With PET-MAD-S 1.6 (machine-learned potential), we obtain for Al3MoC4 (space group R-3m) a formation energy of 0.3 eV per atom. Calculations on MnPt3O8 (space group R-3m) with BEEF-vdW yield a formation energy of -0.7 eV per atom. Calculations on TiWMoSe6 (space group P3m1) with r2SCAN+rVV10 yield a formation energy of -0.8 eV per atom. Calculations on TaFeNi2 (space group Amm2) with BEEF-vdW yield a formation energy of -0.2 eV per atom. With PBEsol+D3(BJ), we obtain for Ag2ZnSnSTe3 (space group Cm) a formation energy of -0.1 eV per atom. Calculations on W5Ni (space group Cmmm) with r2SCAN (remark: doubtful: it includes the strain energy of another functional's geometry) yield a formation energy of 0.2 eV per atom. In the lab, Cu3SbS4 (I-42m) shows a formation enthalpy of -248 kJ/mol (powder, 298 K, EMF). Calculations on Cu3SbS4 (space group Amm2) (Imm2 configuration) with BLYP (remark: doubtful: it includes the strain energy of another functional's geometry) yield a formation energy of -0.2 eV per atom. With PET-OMAD-S (machine-learned potential), we obtain for Pb6CdSTe6 (space group R3m) a formation energy of -0.4 eV per atom. With r2SCAN+D3(BJ), we obtain for ordered Sn0.75Si0.25SSe (space group P2/m) a formation energy of -0.5 eV per atom. Calculations on Ca2TaO4 (space group I4/mmm) with PBEsol yield a formation energy of -2.9 eV per atom. With PBEsol, we obtain for Sr3Al3Si2SbO14 (space group P321) a formation energy of -2.9 eV per atom. With r2SCAN+SOC, we obtain for Sn2BAs (space group Cmcm) a formation energy of 0.4 eV per atom.